First-principles data

Q: What does HISS give for alpha-stannous sulfide (remark: without LO-TO splitting)?
A: The highest optical phonon frequency at Γ is 311 1/cm.

Q: What does WC give for the Mn-Co-Ga compound Mn2CoGa (space group F-43m) (+1.6% (111) biaxial strain)?
A: The electronic DOS in a window of about ±0.2 eV centered on the Fermi energy is 1.230 states/eV per atom, the average Fermi velocity is 1.924 10⁵ m/s, the spin polarisation in the vicinity of the Fermi level is -38.85 % and the maximum local spin moment is 3.013 Bohr magnetons.

Q: What does LDA give for Mg3Cd3Se2Te4 (space group P3m1)?
A: The reciprocal of the direction-averaged inverse hole effective mass is 0.267 m_e.

Task: estimate the vdW-DF-C09 result for N4S5 (space group P2_1) (remark: doubtful).
Answer: reciprocal of the direction-averaged inverse hole effective mass 2.158 m_e

Q: What does HSE06 give for the Ta-Ru-Fe-Zn compound TaRuFeZn (space group F-43m) (remark: doubtful)?
A: The ΔEf is -0.07 eV/atom.

Task: estimate the PBEsol result for lanthanum gold antimonide (La2AuSb) (space group P4/mmm).
Answer: second-order elastic constant C13 53.37 GPa, second-order elastic constant C33 108.8 GPa, second-order elastic constant C44 26.74 GPa, direction-averaged Drude plasma frequency 3.497 eV, basal-plane Drude plasma energy ħω_p 3.510 eV and intraband plasma frequency ωp (E ∥ c) 3.472 eV

Q: What does r2SCANh give for rubidium cadmium oxide (Rb2CdO2) (space group Ibam)?
A: The theoretical E_gap is 2.56 eV.

Q: What does HSE06 give for B1 cadmium monoxide (-0.8% [001] uniaxial strain) (remark: without LO-TO splitting)?
A: The highest optical phonon frequency at Γ is 271 1/cm.
Measurements on unstrained CdO (rocksalt, Fm-3m) find a highest zone-centre phonon of 262 cm⁻¹ (infrared measurements).

Q: What does LAK give for InAl5P6 (space group P3m1)?
A: The theoretical E_gap is 2.04 eV.

Q: What does PET-MAD-S 1.6+D3(BJ) (machine-learned potential) give for ZrSn3S7Se (space group P3m1)?
A: The softest optical mode frequency at q = 0 (negative if unstable) is 19.28 1/cm.

Task: estimate the GFN1-xTB (tight binding) result for cubic diamond (carbon) (+1.2% [111] uniaxial strain).
Answer: strain-induced change in total energy 3.173 meV atom⁻¹ and tension-positive uniaxial stress 15.12 GPa

Task: estimate the HSE06 result for CsAlSeS (space group Ama2) (-0.5% [001] uniaxial strain).
Answer: theoretical smallest direct gap 3.989 eV